Calculated properties

PET-OMat-S (machine-learned potential) predicts that orthorhombic In₃Al₂N₄As (No. 44) has an arithmetic mean of the Voigt and Reuss shear moduli of 49.82 GPa, a Hill Young's modulus EH of 130.4 GPa, a polycrystalline Poisson's ratio ν (Hill average) of 0.309, a theoretical Vickers hardness (Hv, empirical model) of 7.522 GPa, an isotropic aggregate VP of 5.693 km/s and a transverse acoustic velocity vT in polycrystalline form of 2.992 km/s. DFT-r2SCAN predicts that SiZr3SnO10 (R3m) has an atomic volume of 10.4 Å3/atom. DFT-HSE06 gives hexagonal MnIn₂Al₆ (No. 190) a mean density of states in a window of roughly ±0.4 eV centred on EF of 0.326 states/eV per atom, a spin polarization near the Fermi level of -1.62 % and a largest on-site spin moment of 3.947 μ_B. DFT-r2SCAN gives tetragonal Ti₈Co₇Ir (No. 139) (P = 12 GPa) an atomic volume of 12.8 Å3/atom. DFT (LDA) gives triclinic C₁₀H₁₄O₄Pt (No. 2) (P = 6 GPa) (remark: doubtful) a mh* (harmonic average over directions) of 1.350 mₑ. DFT (LDA) predicts that rhombohedral TiSnPtTe₆ (No. 146) (remark: doubtful: it includes the strain energy of another functional's geometry) has a formation energy from the elements of -0.31 eV atom⁻¹. DFT-PBEsol gives monoclinic Mn₄PAs₃ (No. 6) a mean density of states in a window of roughly ±0.2 eV centred on EF of 0.549 states/eV per atom, a spin polarization near the Fermi level of -52.27 % and a largest on-site spin moment of 1.660 μ_B. DFT-r2SCAN gives In3GaP3Sb (Cm) (+3% uniaxial strain along [010], other dimensions held) a mean nearest-neighbor separation of 2.537 angstrom, a shortest P nearest-neighbour distance of 2.399 angstrom and a maximum first-shell bond length around phosphorus of 2.659 angstrom. HSE06+D3 predicts that monoclinic C₂₀H₂₈Br₂O₄ (No. 14) (P = 2 GPa) has an atomic volume of 8.4 Å3/atom. Measurements on C20H28Br2O4 (P21/c) at ambient pressure find a volume of 9.72 Å³/atom (100 K, diffraction). MACE-MPA-0 (machine-learned potential) predicts that orthorhombic Sr₃Ni₂O₅ (No. 71) (remark: without LO-TO splitting) has a highest phonon wavenumber at q = 0 (without LO–TO splitting) of 394 1/cm. DFT-PBEsol predicts that tetragonal Fe₆GaGe (No. 123) (+1.5% (001) biaxial strain) has an atomic volume of 11.7 Å3/atom. DFT-PBEsol predicts that tetragonal Cs₂MgH₄ (No. 139) has an atomic volume of 18.7 Å3/atom. As measured, Cs2MgH4 (Pnma) has a volume of 23.59 Å³/atom (diffraction).